DFT (PBEsol) predicts that antiperovskite CdCNi3 [Pm-3m] has a volume per atom of 11 A^3/atom.
PBE+D3(BJ) gives a freestanding sheet of TaS2 (tantalum(IV) sulfide) (bilayer, 180° twist, S above a hollow site) a mean density of states in a window of roughly ±0.2 eV centred on EF of 0.737 states/eV per atom and a binding energy per unit area between the two layers of 0.543 J/m2.
Stillinger-Weber (force field) gives ZnCdHg2S4 [P3m1] (1 + 1 superlattice) a volume per atom of 24 A^3/atom.
PBE+D3(BJ) predicts that a freestanding sheet of MoTe2 (molybdenum ditelluride) (bilayer, 180° twist, Te on top of Mo) has a CBM depth below vacuum of 3.9 eV.
hybrid DFT (HSE06) gives a freestanding sheet of WSSe a calculated band gap of 2.4 eV.
DFT (r2SCAN) gives MgCdSi2As2P2 [C2] (1 + 1 superlattice) a ρ_calc of 3.768 g/cm3, an average nearest-neighbor distance of 2.363 angstrom, a length of lattice vector a of 8.193 angstrom, a cell parameter along the b axis of 10.59 angstrom, a c-axis length of 5.762 angstrom and a β angle of the conventional unit cell of 134.5 degrees.
rev-vdW-DF2 predicts that hexagonal ordered ZrBr1.5Cl1.5 [P-62m, no. 189] has a volume per atom of 29 A^3/atom.
DFT (PBEsol) predicts that hexagonal CoMn [P-6m2, no. 187] has a ΔEf of 0.0 eV/atom.
SevenNet-l3i5+D3(BJ) (machine-learned potential) gives rhombohedral ordered Zn0.5Cd0.5CO3 [R32, no. 155] (superlattice, 2/2 stacking) an arithmetic mean of the Voigt and Reuss shear moduli of 38.17 GPa, a polycrystalline Young's modulus (Hill) of 102.4 GPa, a Voigt-Reuss-Hill Poisson ratio ν_VRH of 0.342, a longitudinal sound velocity vl (polycrystalline) of 5.849 km s⁻¹, a speed of sound (shear waves, polycrystal) of 2.866 km s⁻¹ and a θD from the mean sound velocity of 435.7 K.
PET-OMat-S (machine-learned potential) predicts that rock-salt zirconium mononitride [Fm-3m, no. 225] has a volume per atom of 12 A^3/atom. When it is measured, the volume is 11.99 Å³/atom (diffraction).
PET-OMAD-S (machine-learned potential) predicts that tetragonal ordered In0.5Ga0.5Sb0.75P0.25 [P-42m, no. 111] (superlattice, 2/2 stacking) has a bulk elastic modulus of 50 GPa.
PBE+D3 gives orthorhombic KInOSe [Pmm2, no. 25] a mean density of states in a window of roughly ±0.4 eV centred on EF of 0.139 states/eV per atom.
DFT (PBE) predicts that wurtzite ZnTe [P63mc] has a volume per atom of 30 A^3/atom. As measured, it has a volume of 27.59 Å³/atom (diffraction).
DFT (r2SCAN) predicts that tetragonal ordered Sn0.5Ge0.5Se0.5Te0.5 [P4mm, no. 99] has a calculated band gap of 0.2 eV.
PBE+D3(BJ) gives trigonal ordered MoS1.5Se0.5 [P3m1, no. 156] a total (electronic + ionic) dielectric constant of 14.
DFT (PBEsol) predicts that tetragonal ordered GaSb0.5As0.5 [P-4m2, no. 115] (superlattice, 3/3 stacking) has a volume per atom of 26 A^3/atom.